Simulation summary

KBa₂V₃O₁₀ in P4/mmm by DFT (r2SCAN) => total magnetic moment per atom 0.0 Bohr magnetons per atom
Fe₂SeTe in P3̄m1 by DFT-PBE => total magnetic moment per atom 1.1 Bohr magnetons per atom
Cr₂Te₃ in R3̄, uniaxial strain ε = +1.2% along [0001] by hybrid DFT (HSE06) => total magnetic moment per atom 0.0 Bohr magnetons per atom [experimental value: unstrained CrTe1.5 (alloy, P-31c): saturation moment per atom 0.72 μB (5 K, magnetisation isotherm)]
MnFe₂Pt in Pmm2, (100) plane strained biaxially by +3%, remaining dimensions unchanged by DFT-PBE => total magnetic moment per atom 2.4 Bohr magnetons per atom
Sb₂TaReO₈ in I4̄ by AM05 => total magnetic moment per atom 0.0 Bohr magnetons per atom
Fe3In in Pm-3m, on the lattice of Pt3In by DFT-PBE => total magnetic moment per atom 1.9 Bohr magnetons per atom
Mg₃Co₅O₈ in P3m1 by DFT-PBEsol (remark: not the ground state) => total magnetic moment per atom 0.9 Bohr magnetons per atom
WTiV₂O₈ in P2/m, under 8 GPa by revPBE => total magnetic moment per atom 0.3 Bohr magnetons per atom
rutile VO2 in P42/mnm, +2.4% biaxial strain in the (001) plane by WC => total magnetic moment per atom 0.3 Bohr magnetons per atom
CdCr₂Se₄ spinel by hybrid DFT (HSE06) => total magnetic moment per atom 0.9 Bohr magnetons per atom [experimental value: saturation moment per atom 0.86 μB (spinel, 4.2 K)]
Ni4SiGeO8 in F-43m by mBJ => total magnetic moment per atom 0.6 Bohr magnetons per atom
MnFeCo₂Ni₄ in Pmm2 by rSCAN => total magnetic moment per atom 1.5 Bohr magnetons per atom